Simulation summary

1. V6SbTe (Pm-3, no. 200): DFT-r2SCAN magnetization M 0.0 μB per atom
2. CaIn2S4 (R-3m, no. 166): DFT-r2SCAN r2SCAN electronic dielectric constant 5.16
3. Sr2CaF6 (Immm): r²SCAN, of the electrons alone, at long wavelengths index of refraction 1.474, linear birefringence 0.001
4. LiMgGe (P-62m, no. 189): DFT-PBE mass density 3.10 g/cm^3, formation energy with respect to competing phases 27 meV per atom, atomization energy per atom 2.56 eV/atom, density of states at the Fermi level 0.23 per eV per atom
5. Sr2BN2I (R-3m): HSE06 with spin-orbit coupling Eg^dir − Eg (HSE06+SOC) 0.49 eV
6. olivine-type Mn2SiSe4: DFT-r2SCAN maximum atomic magnetic moment μ_max 4.41 μ_B, magnetization 0.00 T, E(lowest non-FM order) − E(FM) -56 meV per magnetic atom
7. Hf2CoCu (Fm-3m, no. 225): DFT-PBE G 46 GPa, Young's modulus 125 GPa
8. MgAl2O4 spinel: DFT-r2SCAN mass density 3.58 g/cm^3, formation energy with respect to competing phases -41 meV per atom, atomization energy per atom 6.15 eV/atom; vs experimental value: density = 3.6 g/cm³ (spinel, 296 K), cohesive energy = 6.101 eV per atom
9. YHf4TaGa4 (P4/m, no. 83): DFT-r2SCAN mass density 10.75 g/cm^3, formation energy with respect to competing phases 116 meV per atom, atomization energy per atom 5.33 eV/atom, density of states at the Fermi level 0.70 per eV per atom
10. VI3 (P63/mcm, no. 193): r²SCAN+U+rVV10 (remark: the magnetic order is undecided) magnetization M 0.0 μB per atom; vs experimental value: VI3 (R-3): saturation moment per atom = 0.3 μB (magnetization)
11. AgBaGdTe3 (Cmcm): DFT-r2SCAN volume 33 A^3/atom
12. Zr2TiTe3 (P63/mmc, no. 194): DFT-r2SCAN magnetization M 0.0 μB per atom
13. CsMoF3 (P4/mmm, no. 123): r²SCAN+U E_f -2.5 eV/atom
14. CsLiSO4 (F-43m, no. 216): DFT-r2SCAN computed Eg (direct) 6.01 eV
15. KCrTi2O6 (P2/m, no. 10): r²SCAN+U (remark: the magnetic order is undecided) maximum atomic magnetic moment μ_max 2.42 μ_B, magnetization 0.00 T, E(lowest non-FM order) − E(FM) 0.0 meV per magnetic atom
16. α-Fe2O3 (R-3c): r²SCAN+U mass density 5.23 g/cm^3, formation energy with respect to competing phases -110 meV per atom; vs experimental value: density = 5.27 g/cm³ (hematite, X-ray)
17. CsLaRu2O7 (P4/mmm, no. 123): DFT-r2SCAN computed Eg (direct) 1.06 eV
18. NiPd3 (Pnma, no. 62): DFT-r2SCAN mass density 11.10 g/cm^3, formation energy with respect to competing phases 53 meV per atom, atomization energy per atom 4.21 eV/atom, density of states at the Fermi level 0.94 per eV per atom
19. Mg2CuAlGe2 (P-4m2, no. 115): DFT-PBE E_f -0.1 eV/atom
20. Ti2PTe2 (R-3m, no. 166): r²SCAN+D4 volume 22 A^3/atom
21. HfTiTaB6 (P63/mmc, no. 194), pair: Ta Ti: PET-MAD, in a cluster expansion on structures that the potential relaxed and DFT didn't disordering temperature T_dis (MLIP-CE) 158 K, complete disordering temperature (MLIP-based cluster expansion) 181 K, cluster-expansion antisite content at 1000 K based on a machine-learning force field 50 %, cluster-expansion ordering energy based on a machine-learned interatomic potential 4 meV per atom
22. Rb2SnAs2 (Ibam, no. 72): r²SCAN+rVV10 G 7 GPa, Young's modulus 19 GPa
23. NiMnF4 (C2/m, no. 12): r²SCAN+U volume 11 A^3/atom
24. FeB3O6 (R-3c): r²SCAN+U computed VBM–CBM gap 3.0 eV